Computed values

Within HSE06, BaSi2 [P6/mmm] (-2% biaxial strain in the (11-20) plane) is found to have a calculated energy band gap of 0.0 eV. As measured, unstrained BaSi2 (orthorhombic) has a band gap of 1.3 eV (polycrystal, resistivity vs temperature).
Within r2SCAN, TaAs [Immm, No. 71] is found to have a V/N of 18 Å3/atom.
Within PET-OMat-S (machine-learned potential), Mg₄Pt₃AuAlGa [P1, No. 1] is found to have a bulk modulus K of 92 GPa.
Within LDA, chalcopyrite CuInS₂ is found to have a V/N of 20 Å3/atom. Measurements on it find a volume of 21.04 Å³/atom (diffraction).
Cu2ZnSnS4 [I-4] (-4.5% uniaxial strain along [001]) was studied in r2SCAN, where its softest optical mode frequency at q = 0 (negative if unstable) equals 74.13 cm⁻¹, its average lattice thermal conductivity at 300 K equals 9.563 W/(m·K), its lattice thermal conductivity κ⊥ (normal to c) at 300 K equals 9.668 W/(m·K), its κph ∥ c at 300 K equals 9.354 W/(m·K) and its κl,avg (300 K, no isotope scattering) equals 9.671 W/(m·K). When unstrained Cu2ZnSnS4 (I-4) is measured, the thermal conductivity is 4.72 W/(m K) (300 K) and the thermal conductivity is 5.1 W/(m K) (single crystal, 295 K, 3-omega method).
Within PET-OMat-S+D3(BJ) (machine-learned potential), ordered Al₀.₅Ga₀.₅P [P4̄m2, No. 115] ((1+1) SL) is found to have an average lattice thermal conductivity at 300 K of 49.12 W/(m·K), a lattice thermal conductivity κ⊥ (normal to c) at 300 K of 52.26 W/(m·K), a κph ∥ c at 300 K of 42.85 W/(m·K) and a κl,avg (300 K, no isotope scattering) of 50.35 W/(m·K).
PtAl₅ [P3̄m1, No. 164] (lattice parameters set to NiAl₅ values) was studied in PET-OMat-S (machine-learned potential) (remark: without LO-TO splitting), where its highest phonon wavenumber at q = 0 (without LO–TO splitting) equals 383 cm⁻¹.
Within r2SCAN, Ru5CoAl6 [P4/mmm] is found to have a ρab (phonon-limited, 300 K) of 8.173 μΩ cm, a phonon contribution to the c-axis resistivity at 300 K of 15.13 μΩ cm, an electron-phonon coupling constant λ of 0.341 and a mean free path of electrons at 300 K of 8.622 nm.
Within HSE12s, Cd₄MgSeTe₄ [R3m, No. 160] is found to have a calculated direct band gap of 1.450 eV.
InGa₂AlP₄ [I4̄2m, No. 121] was studied in TM, where its V/N equals 21 Å3/atom.
Within PET-OMAD-S (machine-learned potential), Mg₂Ga₃AlO₈ [R3m, No. 160] is found to have a softest optical mode frequency at q = 0 (negative if unstable) of 111.7 cm⁻¹, an average lattice thermal conductivity at 300 K of 14.84 W/(m·K), a lattice thermal conductivity κ⊥ (normal to c) at 300 K of 13.88 W/(m·K), a κph ∥ c at 300 K of 16.75 W/(m·K) and a κl,avg (300 K, no isotope scattering) of 14.99 W/(m·K).
GeZr3C3Sn [Amm2] (on the lattice of GeTa3C3Sn) was studied in r2SCAN (remark: without LO-TO splitting), where its highest phonon wavenumber at q = 0 (without LO–TO splitting) equals 675 cm⁻¹.
Rb₂Mg₂AsSb [P4mm, No. 99] was studied in PET-OMat-S (machine-learned potential), where its softest optical mode frequency at q = 0 (negative if unstable) equals 61.46 cm⁻¹.
Within optB88-vdW, PdPt₂Te₃Se₃ [R3, No. 146] is found to have a density of states within about 0.4 eV of the Fermi energy of 0.395 states/eV per atom.
MgHg₄Se₂Te₃ [I4̄m2, No. 119] was studied in r2SCAN, where its V/N equals 33 Å3/atom.
Within r2SCAN, NaLiMgSe₂ [I4̄m2, No. 119] is found to have an orientationally averaged effective hole mass (harmonic average) of 0.793 m_e.
TaSi [Pnma, No. 62] was studied in PBEsol (remark: without LO-TO splitting), where its highest phonon wavenumber at q = 0 (without LO–TO splitting) equals 442 cm⁻¹.
Li₂HfCl₆ [R3̄, No. 148] (-2% [112̄0] uniaxial strain) was studied in DD-r2SCANH, where its calculated energy band gap equals 7.3 eV.
NiAu₄In [P4/mmm, No. 123] was studied in r2SCAN+rVV10, where its V/N equals 17 Å3/atom.
Nb₅Fe [Cmmm, No. 65] (lattice parameters set to V₅Fe values) was studied in r2SCAN, where its softest optical mode frequency at q = 0 (negative if unstable) equals 217.6 cm⁻¹.
CrHfAs₂ [P3̄m1, No. 164] (under biaxial strain of +2% in the (0001) plane, other dimensions fixed) was studied in PBEsol, where its net magnetization equals 0.0 μ_B/atom.
Within r2SCAN, Zn₅S₂SeTe₂ [Cm, No. 8] ((001)-plane biaxial strain: +2%) is found to have a strain energy of 5.628 meV atom⁻¹ and an avg. in-plane stress (+ = tension) of 1.880 GPa.
MgSc₂Se₄ [R3̄m, No. 166] was studied in PET-OMAD-S+D3(BJ) (machine-learned potential), where its softest optical mode frequency at q = 0 (negative if unstable) equals -26.58 cm⁻¹.
Within PBEsol, In3Al2P5 [I-4m2] is found to have a C13 of 58.33 GPa, a C33 of 104.3 GPa, a C44 of 47.96 GPa, an isotropic Poisson ratio (VRH) of 0.288, an empirically estimated Vickers hardness of 5.542 GPa and a vL (polycrystal) of 5.594 km/s.
TiIrRuSn [I4̄m2, No. 119] was studied in HSE06, where its V/N equals 15 Å3/atom.
TiClBr3 [Cc] was studied in r2SCAN+D3(BJ), where its softest optical mode frequency at q = 0 (negative if unstable) equals 31.36 cm⁻¹.
LuOH [R-3m] was studied in HSE06, where its C13 equals 69.45 GPa, its C33 equals 189.0 GPa, its C44 equals 69.10 GPa, its isotropic Poisson ratio (VRH) equals 0.280, its vL (polycrystal) equals 4.815 km/s and its polycrystalline shear wave velocity equals 2.663 km/s.
V₂InN [P6₃/mmc, No. 194] (lattice parameters set to Ti₂InN values) was studied in r2SCAN+rVV10, where its density of states within about 0.2 eV of the Fermi energy equals 0.872 states/eV per atom.
Mg₂LuNbO₆ [R3, No. 146] was studied in r2SCAN (remark: doubtful), where its orientationally averaged effective hole mass (harmonic average) equals 1.979 m_e.
TiAgCu2 [Fm-3m] was studied in HISS+SOC, where its calculated energy band gap equals 0.0 eV.
Within PBEsol, Rb3LuBrCl5 [P1] is found to have a bulk modulus K of 14 GPa.
Within PBEsol+DMFT, AgMnInTe₃ [P1, No. 1] ((100)-plane biaxial strain: +1.5%) is found to have a largest local d moment surviving at long times in the paramagnet of 4.805 μ_B and a maximum instantaneous local moment of a d shell of 4.826 μ_B.